| Crystal | Symmetry | System | Functional | Result | measured |
|---|---|---|---|---|---|
| Sr2SSe | R3m | - | DFT-LDA | energy relative to the P4/mmm phase 78.72 meV atom⁻¹ | - |
| ordered Cd0.4Zn0.6S0.4Te0.6 | R3m | at 1 GPa | HSE | cell parameter a 4.236 Å; unit-cell edge length c 52.22 Å; ρ 5.328 g/cm³; average nearest-neighbor distance 2.546 Å; shortest Zn nearest-neighbour distance 2.328 Å; maximum first-shell Zn–neighbour separation r_max 2.631 Å | - |
| tetragonal BaO2 | I4/mmm | +4.5% shear strain between [001] and [110] | r²SCAN | lowest Γ-point phonon frequency excluding acoustic modes (imaginary reported as negative) 168.9 cm-1 | - |
| Sc2Se3 | C2/c | - | r²SCAN | ρ 4.473 g/cm³; average nearest-neighbor distance 2.674 Å; cell parameter a 6.751 Å; b-axis lattice constant 11.50 Å; unit-cell edge length c 6.642 Å; lattice angle β of the conventional cell 109.8 deg | Sc2Se3 (Sc2S3 type, orthorhombic, Fddd): density = 4.55 g/cm³ (298 K) |
| CuAlS2 | P42/m | - | r²SCAN | largest normal-mode wavenumber at the simulation cell's Brillouin-zone center 513.3 cm-1 | - |
| ordered Zn0.5Cd0.5Sb2 | Pc | - | PET-OMat-S (machine-learned potential) | transverse sound velocity v_t of the polycrystalline aggregate 1.750 km/s; Θ_D (elastic) 177.8 K | - |
| Cd3Sn3Se2Te4 | C2/m | - | DFT-LDA | V/N 26.9 Å3/atom | - |
| 1T-SnSe2 | P-3m1 | +3.38% shear strain between [11-20] and [0001] | SCAN0 | calculated electronic band gap 2.20 eV | unstrained SnSe2 (P-3m1): band gap = 1.2 eV (300 K, optical absorption) |
| TiTa3Zr2N6 | R32 | - | HSE03 | V/N 10.7 Å3/atom | - |
| MoRuGe | P-6m2 | - | SCAN | E_form -0.20 eV/atom | - |
| ordered Mg0.5Cd0.5GeAs2 | I-4 | +2% uniaxial strain along [100] | PBE0 | calculated electronic band gap 1.58 eV | - |
| TaW2Ti2 | I4/mmm | - | BEEF-vdW | E_form 0.02 eV/atom | - |